Computed values

Formula  Symmetry  Case  Method  Remark  Result  experimental value
MgZnO2  P4mm  +1.5% uniaxial strain along [001]  GW (G0W0@PBE)  -  calculated band gap 3.52 eV  Mg0.5Zn0.5O (alloy): band gap = 4.5 eV (film, metastable solid solution)
tetragonal NaSrV2O6  P4/mmm  -  r²SCAN  -  magnetic moment 0.09 Bohr magnetons per atom  -
CdAl2Se4  Fd-3m  -  HSE06@PBE  -  calculated band gap 2.13 eV  CdAl2Se4 (I-4): band gap = 3.08 eV (13 K, optical energy gap)
orthorhombic ordered PdGe0.5Si0.5  Pmn2_1  [010] axis strained uniaxially by +2%  PET-OMAD-S (machine-learned potential)  -  mean atomic volume 15.2 A^3/atom  -
KSn2Br5  I4/mcm  -  r²SCAN  -  mean atomic volume 32.4 A^3/atom  -
tetragonal PbO  -  -1% biaxial strain parallel to (001)  LDA  without LO-TO splitting  top zone-centre optical mode 458 cm^-1  -
hexagonal BN  P6_3/mmc  +2.4% biaxial strain parallel to (0001)  r²SCAN  doubtful  hole effective mass (harmonic mean over directions) 1.299 m0  -
hexagonal ordered Si0.5Ge0.5  P-6m2  [11-20] axis strained uniaxially by +1%  Tersoff (force field)  -  mean atomic volume 21.4 A^3/atom  -
InScMn2O6  P-3m1  spins ferromagnetic  PBEsol  -  formation energy per atom -2.11 eV per atom  -
monoclinic AgO  -  -0.8% biaxial strain parallel to (001)  PBE  -  mean atomic volume 14.2 A^3/atom  unstrained AgO (P21/c): volume = 13.33 Å³/atom (diffraction)
cubic Na2Cd3Te4  P-43m  -  MS2  doubtful: it includes the strain energy of another functional's geometry  formation energy per atom -0.54 eV per atom  -
orthorhombic HfSnO4  Cmmm  +3% biaxial strain parallel to (001)  LDA  -  mean atomic volume 12.6 A^3/atom  -